compound & symmetry & system & functional & remark & theoretical band-gap energy [eV] & measured \\
\hline
CoPt5 & - & (110) film, about 8 Å thick ({100} on the underlying cubic axes) & r2SCAN & - & 0.00 & - \\
Ti6RuCu5 & Cmm2 & - & PBEsol & - & 0.00 & - \\
ordered W0.5Mo0.5Si & P4mm & (110)-oriented surface, 11.2 Å thick & HSE06 & - & 0.00 & - \\
Ru4CuAl5 & - & (110) film, around 9 Å thick, {310} surface in the parent cubic setting, substitutional Ni on the outermost Ru sites & LDA & - & 0.00 & - \\
BaSr2Zn & - & (110) film, about 8 Å thick (on the ordered crystal's own axes), with Ca for the outermost Ba & HSE12s+SOC & - & 0.00 & - \\
Rb2PoCl6 & I4/m & - & HSEsol & - & 4.27 & - \\
HfIrGe & Pnma & (100) surface, 6.5 Å film & HSEsol & - & 0.00 & bulk HfIrGe (Pnma): band gap 0 eV (a metal, no gap) \\
MgMnAu2 & Fm-3m & (110)-oriented surface, 9.0 Å thick & HSE06 & - & 0.00 & - \\
GaSe & Fm-3m & - & GAM & - & 0.00 & GaSe (phase not stated): band gap 2.02 eV (298 K) \\
YAgAl & P-6m2 & (11-20)-oriented surface, 4.6 Å thick & HSE06 & - & 0.00 & - \\
Fe2Al & I41/amd & (110) surface, 3.8 Å film & r2SCAN & - & 0.00 & - \\
Mg2Si & Fm-3m & (311) surface, 22.9 Å film & LDA & doubtful: the gap is so narrow that the bands may be crossed or inverted & 0.06 & bulk Mg2Si (antifluorite, Fm-3m): band gap 0.77 eV (0 K, indirect) \\
LiBS2 & I-42d & - & RS-DDH & - & 3.73 & - \\
BaPdO3 & C2/m & (100)-oriented surface, 19.5 Å thick & HSE06 & - & 3.21 & - \\
TaRh2Ga & P4/mmm & (110)-oriented surface, 6.1 Å thick & HSE03+SOC & - & 0.00 & - \\
CsGeSb & Cmc21 & - & HSE06 & - & 0.49 & - \\